1. Mn2ZnAs2 (P-3m1, trigonal): PBEsol enthalpy of formation 0.12 eV per atom
2. K2Cd(CN)4 (Fd-3m): BEEF-vdW enthalpy of formation -0.15 eV per atom
3. Tl3AsS4 (Pnma): PBEsol enthalpy of formation -0.27 eV per atom
4. zincospiroffite (Zn2Te3O8): PBE0 enthalpy of formation -1.18 eV per atom; vs measured: formation enthalpy -1722 kJ/mol, or -1.373 eV/atom (powder, 298.15 K, acid-solution calorimetry in 5 N HCl)
5. GdNi (Cmcm, orthorhombic): BLYP enthalpy of formation -0.53 eV per atom; vs measured: formation enthalpy -60.6 kJ/mol (powder, direct synthesis calorimetry)
6. C15 GdFe2 (Fd-3m): HSEsol enthalpy of formation 0.09 eV per atom; vs measured: formation enthalpy -35 kJ/mol (at 298 K, by solution calorimetry)
7. Sc5Si3 (P6_3/mcm, hexagonal): HSEsol enthalpy of formation -0.86 eV per atom; vs measured: formation enthalpy -719.1 kJ/mol (solute-solvent drop calorimetry at 1473 K)
8. La4FeSb2S10 (Pbcm, orthorhombic): HSE06 enthalpy of formation -1.62 eV per atom
9. Cr2(SO4)3 (R-3): rVV10 enthalpy of formation -1.55 eV per atom; vs measured: formation enthalpy -695.7 kcal/mol (298 K)
10. phenakite (beryllium silicate): r²SCAN+rVV10 enthalpy of formation -3.06 eV per atom; vs measured: formation enthalpy -2117 kJ/mol (298 K)
11. CsTmCdTe3 (Cmcm, orthorhombic): revPBE+D3 enthalpy of formation -1.02 eV per atom
12. inverse spinel iron orthotitanate (Imma, orthorhombic): r2SCAN enthalpy of formation -2.17 eV per atom; vs measured: Fe2TiO4 (alloy, Fd-3m): formation enthalpy -1491 kJ/mol, or -2.207 eV/atom (298.15 K, assessed from experimental phase-equilibrium data)
13. Ti4Ni2O (Fd-3m, cubic): r2SCAN enthalpy of formation -1.15 eV per atom
14. δ-NbNi3: PBE enthalpy of formation -0.32 eV per atom; vs measured: formation enthalpy -130 kJ/mol, or -0.33 eV per atom (give or take 0.049, by calorimetry)
15. Pb3Bi2S6 (Cmcm): PBEsol enthalpy of formation -0.47 eV per atom
16. strontium peroxide (I4/mmm, tetragonal): r²SCANh enthalpy of formation -2.08 eV per atom; vs measured: formation enthalpy -641.42 kJ/mol (298 K)
17. PbFeO(BO3) (Pnma, orthorhombic): r²SCAN, corrected for spin-orbit coupling enthalpy of formation -1.87 eV per atom
18. Co2MnSn (Fm-3m): r²SCAN+D3 enthalpy of formation -0.17 eV per atom; vs measured: formation enthalpy -62.41 kJ/mol (powder, 298 K, high-temperature direct synthesis calorimetry)
19. C11b tungsten disilicide: r2SCAN enthalpy of formation -0.31 eV per atom; vs measured: formation enthalpy -22.168 kcal/mol (298 K)
20. double perovskite strontium yttrium tantalate: revPBE+D3 enthalpy of formation -3.19 eV per atom
21. Ba2SmInSe5 (Cmc2_1, orthorhombic): RPBE enthalpy of formation -1.59 eV per atom
22. W5Si3-type pentavanadium trisilicide: PBE+D3 enthalpy of formation -0.66 eV per atom; vs measured: formation enthalpy -472 kJ/mol (powder, calorimetry)
23. spinel tin(IV) nitride (Fd-3m, cubic): optB88-vdW enthalpy of formation 0.10 eV per atom
24. PbO (P4/nmm): BLYP (remark: it relaxed far from the starting structure) enthalpy of formation -1.22 eV per atom; vs measured: formation enthalpy -219.2 kJ/mol, or -1.136 eV/atom (red form)
25. IrSn2 (Fm-3m, cubic): vdW-DF-cx enthalpy of formation -0.26 eV per atom
26. C14 zirconium dialuminide (P6_3/mmc, hexagonal): rev-vdW-DF2 enthalpy of formation -0.55 eV per atom; vs measured: formation enthalpy -168.9 kJ/mol (C14 Laves, MgZn2 type (hP12), 298 K, solution calorimetry in liquid Al)
27. spinel cadmium indate: vdW-DF3-opt2 enthalpy of formation -1.60 eV per atom
28. BaTi5O11 (P21/c): PBE+D3 enthalpy of formation -3.12 eV per atom
29. neodymium zirconate (Fd-3m, cubic): BEEF-vdW enthalpy of formation -3.48 eV per atom; vs measured: formation enthalpy -967.24 kcal/mol (298 K)
30. zircon-type yttrium arsenate: PBE+D3 enthalpy of formation -2.44 eV per atom
31. marcasite-type OsAs2: PBE0 enthalpy of formation -0.39 eV per atom
32. alpha-lithium iridate: BEEF-vdW enthalpy of formation -1.41 eV per atom